{"formula": "Sc2Cu2In (100)", "sg": "P4/mbm", "case": "3.6 Å thick film", "xc": "HSE", "electron work function [eV]": 3.4}
{"formula": "IrRhIn2 (110)", "sg": "Fm-3m", "case": "6.8 Å thick film", "xc": "r2SCAN-L", "electron work function [eV]": 4.7}
{"formula": "AuCu2Sn3", "sg": "R-3", "xc": "GGA-PBEsol", "compression modulus [GPa]": 93}
{"formula": "CsHF2", "sg": "C2/m", "xc": "GGA-PBEsol", "unit-cell edge length a [Å]": 7.956, "b [Å]": 4.603, "c [Å]": 5.659, "density [g/cc]": 3.116, "mean NN distance [Å]": 1.605, "average distance between Cs and its 6 nearest neighbours [Å]": 2.981, "measured": "CsHF2 (tetragonal, I4/mcm): density 3.86 g/cm³ (298 K)"}
{"formula": "CaAg2In", "case": "(10-10) film, about 8 Å thick (on the ordered crystal's own axes), with Cd for the outermost Ag", "xc": "r²SCAN", "electron work function [eV]": 3.3}
{"formula": "HfCuGe2", "sg": "P4/nmm", "xc": "HSE", "computed band gap [eV]": 0.0, "measured": "band gap 0 eV (a metal, no gap)"}
{"formula": "NbAu2Zn3", "sg": "P4/mmm", "case": "(101) surface, 5.5 Å film", "xc": "HSE", "electron work function [eV]": 4.3}
{"formula": "Zr2NbAg", "sg": "P4/mmm", "xc": "GGA-PBEsol", "remark": "without LO-TO splitting", "highest optical phonon frequency at Γ [1/cm]": 203}
{"formula": "ZrS3", "sg": "P21/m", "case": "Ag substituting for Zr (Ag_Zr), 1 out of 8", "xc": "LDA", "remark": "doubtful: the moment doesn't fit the electron count, so bands are partly filled on this k-mesh", "net spin magnetic moment per cell [Bohr magnetons]": 0.784, "largest single-site spin moment (m_max) [Bohr magnetons]": 0.156}
{"formula": "Au3Ag2In (001)", "sg": "P2/m", "case": "19.2 Å thick film", "xc": "TM", "computed band gap [eV]": 0.0}
{"formula": "MgSn2 (110)", "sg": "C2/m", "case": "6.1 Å thick film", "xc": "GGA-PBEsol", "density of states within about 0.2 eV of the Fermi energy [states/eV per atom]": 0.337}
{"formula": "Y3PbGeSi2", "sg": "P-1", "xc": "r²SCAN", "mean atomic volume [A^3/atom]": 23}